DFT results

Crystal & Space group & System & Theory & Result & observed \\
\hline
layered FeLiO$_2$ & R-3m, #166 & pH: 7 & a Pourbaix diagram (r2SCAN+U, with tabulated energies of ions and oxides) & Gibbs free energy relative to the stable Pourbaix phases at 1.23 V and pH 7 0.23 eV/atom; atomic fraction lost to dissolution or gas evolution at pH 7 and 1.23 V (excluding O and H) 50 %; volume ratio of oxygen-containing solid products to the parent phase at pH 7 and 1.23 V 0.7 & - \\
Sc2NiAl3 & P63/mmc & - & r²SCAN & density 3.82 g/cm3; formation energy with respect to competing phases 11 meV per atom; cohesive energy E$_c$ 4.52 eV/atom & - \\
chalcopyrite-type CuPN$_2$ & - & - & r2SCANh & cell volume per atom 9.5 Å³/atom & - \\
cubic NbC & - & - & PBE & density 7.72 g/cm3; formation energy with respect to competing phases 24 meV per atom; cohesive energy E$_c$ 7.97 eV/atom; D(E$_F$) 0.37 per eV per atom & density = 7.82 g/cm³ (face-centred cubic), cohesive energy = 1570 kJ/mol (B1) \\
GaLi$_2$BO$_4$ & I-4, #82 & - & r²SCAN & cell volume per atom 8.9 Å³/atom & - \\
2H-TaS$_2$ & - & - & HSE06 & calculated energy band gap 0.00 eV & - \\
GdSr$_2$NaTe$_4$ & I4/mmm, #139 & - & r2SCAN+rVV10 & formation energy per atom -1.75 eV/atom & - \\
NaCl-type SnAs & - & - & linear response in PBEsol & λ$_e$-ph 0.47 & electron–phonon coupling constant = 0.62 (by McMillan's formula, from transport and heat capacity measurements) \\
TaTe$_2$Br$_6$ & C2/m, #12 & - & HSE06 & calculated E$_g$ (direct) 1.44 eV & - \\
Fe$_2$Cs$_{13}$O$_5$ & P321, #150 & - & PBEsol & density 2.49 g/cm3; D(E$_F$) 0.75 per eV per atom & - \\
CsMnI3 & P63/mmc & - & r2SCAN+U+rVV10 & formation energy per atom -1.26 eV/atom & - \\
KAsF$_6$Kr$_2$ & Fm-3m, #225 & - & r²SCAN & cell volume per atom 19.6 Å³/atom & - \\
AlLiRb$_2$F$_6$ & R-3m, #166 & - & r²SCAN & magnetization M 0.00 μB per atom & - \\
Cs2TiS3 & Cmcm & gap: HSE06, wavelength: 589, thickness: 500 & r2SCAN+rVV10 with independent particles and HSE06's gap, at 589 nm & index of refraction at λ = 589 nm (if hν is below the direct bandgap) 2.56; refractive-index anisotropy Δn at 589 nm (when below the direct energy gap) 0.783 & - \\
Al$_5$Ga$_4$Ca$_3$ & P4/mmm, #123 & - & r²SCAN & elastic shear modulus 50.2 GPa; elastic modulus 115 GPa & - \\
KNaCoN & Pmmm & - & r2SCAN linear response & energy width of the spin-wave dispersion from a linear-response (LR) calculation 637 meV; Weiss temperature from linear-response exchange parameters -1221 K; spin-wave velocity (linear response) 336.7 km/s; mean-field Néel temperature T_N from linear-response theory 1455 K & - \\
CsCdBr3 & P63/mmc & - & HSE06 & calculated energy band gap 4.17 eV & optical gap = 4.1 eV (experimental value quoted from earlier work) \\
PbPd$_2$Sc$_2$ & P4/mbm, #127 & - & r²SCAN & formation energy per atom -0.81 eV/atom & - \\
RuFeSr$_2$O$_6$ & P4/mmm, #123 & - & r²SCAN & maximum on-site magnetic moment 3.51 μB; spontaneous magnetization 0.00 T; magnitude of the spin polarisation of the Fermi-level density of states 0.0 %; ferromagnetic stabilization energy relative to the lowest competing magnetic order -8 meV per magnetic atom & - \\
ReLaN$_3$ & R-3c, #167 & - & r²SCAN & magnetization M 0.00 μB per atom & - \\
CoK$_2$O$_3$ & Cmce, #64 & - & r2SCAN+U & bulk modulus K 40 GPa & - \\
rock-salt ZrC & - & - & PBE & density 6.57 g/cm3; formation energy with respect to competing phases -49 meV per atom; cohesive energy E$_c$ 7.89 eV/atom; D(E$_F$) 0.15 per eV per atom & density = 6.51 g/cm³ (cubic, NaCl-type, X-ray density), cohesive energy = 7.875 eV per atom (NaCl type) \\
In$_3$Ag$_9$Gd$_4$ & I4/mmm, #139 & - & r²SCAN & maximum on-site magnetic moment 7.16 μB; spontaneous magnetization 0.00 T; magnitude of the spin polarisation of the Fermi-level density of states 0.0 %; ferromagnetic stabilization energy relative to the lowest competing magnetic order -12 meV per magnetic atom & - \\
cubic perovskite BaLiF$_3$ & - & compare: mixture & PBE against the same mixture & PBE energy relative to the mixture of competing phases 26 meV per atom & - \\
Th$_3$Nd$_2$O$_9$ & I-4m2, #119 & - & r²SCAN & density 8.49 g/cm3; formation energy with respect to competing phases 54 meV per atom & - \\
NaFeAs2O7 & P21 & - & r2SCAN+U & formation energy per atom -1.65 eV/atom & - \\
Hg$_2$CuTlTe$_4$ & I-42m, #121 & - & r²SCAN & formation energy per atom -0.18 eV/atom & - \\
Mn2IrPt & P4/mmm & - & r²SCAN & cell volume per atom 14.2 Å³/atom & - \\
Fe$_2$CoBa$_3$O$_9$ & P6$_3$mc, #186 & - & r²SCAN & cell volume per atom 12.5 Å³/atom & - \\
RuCrO4 & P2/c & substrate: sapphire(0001) & r2SCAN+U & ε$_{misfit}$ (best simple match on α-Al₂O₃(0001)) 10.8 % & - \\
Mg$_2$Ca$_3$Li$_6$O$_8$ & R3m, #160 & - & r²SCAN & formation energy per atom -2.53 eV/atom & - \\
OsRuTe$_4$ & P2$_1$/c, #14 & - & r²SCAN & density 9.97 g/cm3; formation energy with respect to competing phases 13 meV per atom; cohesive energy E$_c$ 4.17 eV/atom & - \\